layered LiCoO2 (R-3m) by r2SCAN+U => ΔEf -1.7 eV/atom; vs measured: formation enthalpy -1.761 eV/atom (powder, 300 K)
Zr6Te5 (Amm2) by r2SCAN+rVV10 => ΔEf -0.9 eV/atom
ZrVReO8 (P21) by r2SCAN+rVV10 => ΔEf -2.4 eV/atom
Ga1 Pt1 Si1 (R3̄m) by DFT (r2SCAN) => ΔEf -0.5 eV/atom